* Sr2ZrTiO6 (C2/m), neutral Ti-on-Sr antisite, 30-atom cell: DFT-HSE06 calculated widest gap near the Fermi level 2.041 eV, calculated gap between filled and empty levels 1.049 eV, net spin moment of the cell 2 μB, largest spin moment on one atom 0.797 μB
* CdSn3O4 (P21/m), N-on-O substitution (N_O) (site 1 of 4), site fraction 1/16: HSE06+D3(BJ) calculated widest gap near the Fermi level 0.590 eV, calculated gap between filled and empty levels 0.000 eV
* ordered ZnS0.125Se0.875 (P3m1): DFT (LDA) calculated widest gap near the Fermi level 1.099 eV, calculated gap between filled and empty levels 1.099 eV
* Ca2Nb2O7 (Fd-3m), Fe substituting for Nb, 1 in 8: GAM (remark: doubtful: the moment doesn't fit the electron count, so bands are partly filled on this k-mesh) calculated widest gap near the Fermi level 0.747 eV, calculated gap between filled and empty levels 0.000 eV [experiment: undoped Ca2Nb2O7 (phase not stated): band gap = 4.3 eV (powder)]
* Ba2CuSi2O7 (P-421m), N-on-O substitution (N_O) (site 1 of 3), site fraction 1/28: DFT-r2SCAN calculated widest gap near the Fermi level 2.220 eV, calculated gap between filled and empty levels 0.817 eV
* Ni2SiO4 (Fd-3m), Be substituting for Ni, 25% Be: r²SCAN+rVV10 calculated widest gap near the Fermi level 2.268 eV, calculated gap between filled and empty levels 2.268 eV
* CdZnSSe (Pm): DFT-PBEsol calculated widest gap near the Fermi level 0.754 eV, calculated gap between filled and empty levels 0.754 eV [experiment: Cd0.5Zn0.5S0.5Se0.5 (wurtzite, P63mc): band gap = 2.45 eV (film, 300 K, optical transmission)]
* ScGaO3 (R3), neutral Ga-on-Sc antisite (Ga_Sc) (site 1 of 2), 40 atoms/cell: DSH calculated widest gap near the Fermi level 6.888 eV, calculated gap between filled and empty levels 6.888 eV